First-principles data

* bismuth orthosilicate (Bi4Si3O12) (No. 220): optB88-vdW lattice constant a 10.344 Å; vs lab value: a = 10.3 Å (eulytite, neutron diffraction)
* rhombohedral boron carbide (No. 166): r2SCAN lattice constant c 12.070 Å; vs lab value: a = 5.6, c = 12.12 Å (rhombohedral boron carbide, hexagonal axes, X-ray diffraction)
* Ti5Ge3 (No. 193): AM05 spin moment of Ti 0.00 μB
* barium hexaboride (BaB6) (No. 221): r2SCAN-L volume 11.1 Å³/atom; vs lab value: volume 11.11 Å³/atom (diffraction)